HSEsol run on Os2SnTi (Fm-3m) finished: lowest optical phonon at the zone centre (negative if imaginary) = 189.8 cm⁻¹
DFT-LDA run on BiCs2N2Sb (Cm) (remark: doubtful: it relaxed to a cell whose proportions differ from the given one's by over 8%) finished: volume = 32.5 Å³ per atom
HSE06 hybrid DFT run on Mg4S2SeTe (C2/m) finished: calculated band gap = 1.65 eV
DFT-LDA run on MgGa2Se2Te2 (C2) finished: volume = 27.3 Å³ per atom
PET-OMat-S (machine-learned potential) run on MoRhTaTi (P4mm) finished: bulk modulus = 200 GPa
HSE06 hybrid DFT run on AlPSi (R3m) finished: calculated smallest direct gap = 2.633 eV
r2SCAN meta-GGA run on AlHfNb (Imma) (remark: doubtful: two programs disagree under PBEsol) finished: lattice constant b = 5.421 Å
DFT-LDA run on Cu2CdVS2Se2 (Fmm2) (remark: doubtful: it includes the strain energy of another functional's geometry) finished: energy of formation = -0.45 eV per atom
r2SCAN meta-GGA run on As2Cu3K2Rb (R-3m) finished: hole mass (harmonic mean over directions) = 0.829 m_e
DFT-LDA run on Co3FePt2 (P2/m) finished: density of states within about 0.2 eV of the Fermi level = 1.189 states/eV per atom, spin polarisation near the Fermi level = -49.37 %, largest spin moment on one atom = 2.720 μB
DFT (PBEsol) run on RbVN2 (Fd-3m) (remark: doubtful) finished: mean electronic relative permittivity = 18.79, long-wavelength refractive index (mean over directions) = 4.335
HSE06 hybrid DFT run on strontium carbonate (SrCO3) (R3m), -1.5% uniaxial strain along [0001] finished: calculated band gap = 6.32 eV
PET-OMAD-S (machine-learned potential) run on hexagonal La2O3 (P-3m1) (remark: doubtful: it relaxed to a cell whose proportions differ from the given one's by over 8%) finished: lowest optical phonon at the zone centre (negative if imaginary) = 116.2 cm⁻¹
PET-OMat-S (machine-learned potential) run on potassium azide (KN3) (R-3m) (remark: without LO-TO splitting) finished: top optical phonon = 2165 cm⁻¹ [lab value: KN3 (I4/mcm): highest zone-centre phonon = 2002 cm⁻¹ (infrared)]
TM run on Hf3ZrGe4 (Cm) (remark: doubtful: it includes the strain energy of another functional's geometry) finished: energy of formation = -0.83 eV per atom
HSE06 hybrid DFT run on Mo6NbTa (P4/mmm) (remark: without LO-TO splitting) finished: top optical phonon = 272 cm⁻¹